Simulation summary

Task: estimate the r2SCAN+rVV10 result for trigonal Nb4V2C3 [P31m, No. 157].
Answer: calculated bandgap energy 0.00 eV

Q: What does HSE06 hybrid DFT give for the (100) surface of K2TlPO4 [Imm2] (11.3 Å film)?
A: The calculated bandgap energy is 4.53 eV.

Q: What does r2SCAN meta-GGA give for the (110) tetragonal Ti3FeIr2 surface [P4/mmm, No. 123] (6.2 Å film)?
A: The calculated bandgap energy is 0.00 eV.

Q: What does r2SCAN meta-GGA give for the (110) tetragonal CoNiCu3 surface [I4mm, No. 107] (3.5 Å film)?
A: The calculated bandgap energy is 0.00 eV.

Q: What does r2SCAN meta-GGA give for rhombohedral Hf3ZrN3 [R3m, No. 160]?
A: The calculated bandgap energy is 0.00 eV.

Q: What does DFT-LDA give for tetragonal TiNbCo2Al10 [I4/mmm, No. 139]?
A: The calculated bandgap energy is 0.00 eV.

Task: estimate the HSE06 hybrid DFT result for Rh5Si2Ge [Pbam].
Answer: calculated bandgap energy 0.00 eV

Q: What does HSE06 hybrid DFT give for the (110) zircon DyVO4 surface (5.0 Å film)?
A: The calculated bandgap energy is 4.62 eV.
Experiment gives bulk DyVO4 (I41/amd) a band gap of 3.65 eV (powder, diffuse reflectance).

Task: estimate the HISS result for the (11-20) surface of CaAg2S2 [P-3m1] (10.3 Å film).
Answer: calculated bandgap energy 2.40 eV

Task: estimate the SCAN result for RbLiSnBrCl5 [P1].
Answer: calculated bandgap energy 3.19 eV

Task: estimate the PBEsol+DMFT result for the (010) surface of BaMo2F8 [Immm] (12.5 Å film) (remark: not the ground state).
Answer: calculated bandgap energy 3.17 eV

Task: estimate the HISS result for rhombohedral Ca3La2 [R-3m, No. 166].
Answer: calculated bandgap energy 0.00 eV